First-principles data

SnGdO (P4/nmm, no. 129)
functional: MACE-MPA-0 (machine-learned potential)
shear modulus (VRH average): 29.36 GPa
VRH-averaged elastic modulus E: 77.74 GPa
C11: 113.7 GPa
C12: 54.77 GPa
C13: 48.13 GPa
C33: 133.3 GPa

GaNiIrFe (F4̄3m, no. 216)
functional: HSE12s
remark: doubtful
cell volume per atom: 13 Å³/atom

RaN₂ (C2/c, no. 15), (010) in-plane biaxial strain of -0.75%
functional: PET-MAD-S 1.6 (machine-learned potential)
elastic strain energy: 0.388 meV atom⁻¹
average of the two in-plane principal stresses (tension taken as positive): -0.389 GPa

W (tungsten) (Im3̄m, no. 229), uniaxial strain ε = -1.5% along [110]
functional: TM
calculated bandgap energy: 0.0 eV
experimental value: unstrained W (Im-3m): band gap = 0 eV (a metal, no gap)

Mo₃Al₂Nb₃ (Immm, no. 71)
functional: MACE-MPA-0 (machine-learned potential)
shear modulus (VRH average): 67.28 GPa
VRH-averaged elastic modulus E: 181.2 GPa
ν (Hill average): 0.347
polycrystalline longitudinal sound velocity: 6.064 km/s
polycrystalline shear wave velocity: 2.937 km/s
θD^el: 385.9 K

NiRbCsH₄ (I4̄m2, no. 119)
functional: GGA-PBEsol
enthalpy of formation: -0.2 eV/atom

PdCo₆Rh (P6̄m2, no. 187)
functional: PET-OMat-S (machine-learned potential)
lowest optical phonon frequency at Γ (imaginary shown as negative): 100.5 cm^-1

W₅AlTa₄ (P4/mmm, no. 123), (100) in-plane biaxial strain of +2.4%, no out-of-plane cell relaxation
functional: r2SCAN+SOC
electronic density of states near the Fermi level (within about 0.2 eV): 0.696 states/eV per atom

ScGeBiTe₄, sheet, under an in-plane biaxial strain of +1%
functional: r2SCAN meta-GGA
electron effective mass: 0.50 m0

TiCo2Si6 (P-3m1), -2% biaxial strain in the (11-20) plane
functional: GGA-PBEsol
calculated bandgap energy: 0.0 eV

cubic lanthanum gallate
functional: HSE06+BSE
optical reflectivity at a wavelength of 589 nm: 14.37 %
index of refraction at 589 nm: 2.221

Au₂SrGeS₂Se₂ (P2₁2₁2, no. 18), ordered P21212 structure with 46% unlike-atom pairs
functional: HSE06 hybrid DFT
ρ_calc: 5.719 g/cc
nearest-neighbor distance averaged over all atoms: 2.393 Å
unit-cell parameter a: 6.425 Å
cell parameter along the b axis: 7.545 Å
cell length c: 9.299 Å

C20H8N2S4 (P21), at 1.5 GPa
functional: PET-OMAD-S+D3(BJ) (machine-learned potential)
remark: without LO-TO splitting
maximum zone-center phonon frequency (no LO-TO splitting): 3154 cm^-1

Cd2WVN4 (P-6m2)
functional: HSE06 hybrid DFT
magnetic moment: 0.1 μ_B/atom

Al₂Cu₃Ir₂Nb (P3m1, no. 156)
functional: HSE06 hybrid DFT
electronic density of states near the Fermi level (within about 0.2 eV): 0.332 states/eV per atom

InCo₄U (F4̄3m, no. 216)
functional: r2SCAN meta-GGA
remark: doubtful
magnetic moment: 0.5 μ_B/atom

Zn₂Cd₅S₆Se (R3m, no. 160)
functional: Stillinger-Weber (force field)
C44: 36.04 GPa
ν (Hill average): 0.255
polycrystalline longitudinal sound velocity: 5.024 km/s
polycrystalline shear wave velocity: 2.880 km/s
θD^el: 331.5 K

AlInScAg (Pmmm, no. 47), uniaxial strain ε = -1.5% along [010]
functional: r2SCAN meta-GGA
electronic density of states near the Fermi level (within about 0.2 eV): 0.490 states/eV per atom
mean Fermi speed: 6.553 10⁵ m/s
elastic strain energy: 1.553 meV atom⁻¹
uniaxial normal stress (compression negative): -1.585 GPa

ordered CsSrP₀.₅As₀.₅ (P4mm, no. 99)
functional: WC
hole effective mass mh* harmonically averaged over directions: 0.922 m0

Hg4SSeTe2 (I-4)
functional: PBEsol+D3
calculated bandgap energy: 0.0 eV

C₂H₆Hg (P2₁/c, no. 14), under 1.5 GPa
functional: rVV10
cell volume per atom: 10 Å³/atom

Rh₄Co₄W (Cm, no. 8), (100) in-plane biaxial strain of +2%, no out-of-plane cell relaxation
functional: GGA-PBEsol
calculated bandgap energy: 0.0 eV

MnCo4Pt (P2/m), +4.5% uniaxial strain along [100]
functional: TM
electronic density of states near the Fermi level (within about 0.2 eV): 0.859 states/eV per atom
near-EF spin polarization: -50.15 %
max. atomic spin moment ms: 3.030 μB

C₆H₆ (benzene) (Pbca, no. 61)
functional: HSE06+D3(BJ)
calculated bandgap energy: 5.5 eV
experimental value: band gap = 7.6 eV (lower end of the quoted range of measured gaps)